When BaAlSiH in No. 156 is calculated with LDA, the electron effective mass is 0.26 electron masses.
When beta-cristobalite silica in No. 122 (+1% strain applied along the [001] axis) is calculated with WC, the electron effective mass is 0.56 electron masses. When SiO2 (amorphous) is measured, the electron mass is 0.5 m_e (film, tunnelling effective mass, thermally grown thin oxide, Fowler-Nordheim tunnelling).
We ran mBJ on Ca2PI in R-3m and found that its electron effective mass is 0.52 electron masses.
We ran GLLB-SC on AlSb in F-43m (+2.25% uniaxial strain along [111], other dimensions held) and found that its electron effective mass is 0.38 electron masses. In the lab, unstrained AlSb (F-43m) shows an electron mass of 0.39 m_e (300 K).
When zinc-blende GaP in F-43m (+1.6% biaxial strain in the (001) plane, other dimensions held) is calculated with PBEsol, the electron effective mass is 0.33 electron masses. Experimentally, unstrained GaP (zincblende, F-43m) has an electron mass of 0.35 m_e.
We ran PBE+D3(BJ) on cesium auride (CsAu) in No. 221 (uniaxial ε_[001] = -3.6%, ε_⊥ = 0) (remark: doubtful) and found that its electron effective mass is 0.23 electron masses.
When wurtzite ZnS in P63mc is calculated with PBE, the electron effective mass is 0.18 electron masses. In experiments on it, the electron mass is 0.28 m_e (experimental value quoted from Madelung's 1992 compilation).
When ZB indium phosphide (-2.4% strain applied along the [110] axis) is calculated with PBEsol, the electron effective mass is 0.05 electron masses. As measured, unstrained InP (F-43m) has an electron mass of 0.077 m_e (conductivity).